First-principles data

formula  symmetry  system  theory  result  observed
trigonal YScInN3  No. 156  -1.6% equibiaxial strain in (10-10)  DFT (PBEsol)  c 7.823 Å; mass per unit volume 6.495 g/cm³; mean NN distance 2.278 Å; shortest In–neighbor distance in the first coordination shell 2.294 Å; maximum first-shell In–neighbour separation r_max 2.382 Å; strain perpendicular to the (10-10) plane 1.030 %  -
rock salt indium nitride  No. 225  -  PET-OMat-S (machine-learned potential)  V/N 13.1 Å^3/atom  InN (P63mc): volume = 15.39 Å³/atom (diffraction)